Computed values

r2SCAN+D3(BJ) predicts that orthorhombic GaAlNP (space group Pmm2) (-2% biaxial strain parallel to (001)) (remark: doubtful) has a DOS within ~0.2 eV of E_F of 0.034 states/eV per atom.
DFT (PBEsol) predicts that monoclinic Ni2PtPd (space group C2/m) has a shortest center-to-vertex distance in the Pt coordination polyhedron of 2.579 angstrom and a longest Pt–neighbour distance in the first coordination sphere of 2.666 angstrom.
DFT (PBEsol) predicts that beta-FeP4 (space group C2/c) (-1.5% biaxial strain parallel to (001)) has a cell length a of 4.938 angstrom, a unit-cell parameter b of 10.15 angstrom, a unit cell dimension c of 11.03 angstrom, a crystal density of 4.316 g/cm³, a ⟨d_NN⟩ of 2.158 angstrom and a shortest center-to-vertex distance in the Fe coordination polyhedron of 2.133 angstrom. Measurements on FeP4 (C2/c) find a = 5.054, b = 10.407, c = 11.069 Å (crystal structure determination, on the paper's own axes). Measurements on unstrained FeP4 (monoclinic, P21/c) find a density of 4.13 g/cm³ (298 K, X-ray density).
DFT (PBE) predicts that rhombohedral Mg2TiSiO6 (space group R3) (+0.8% biaxial strain parallel to (10-10)) has an effective mass of electrons of 2.10 m_0.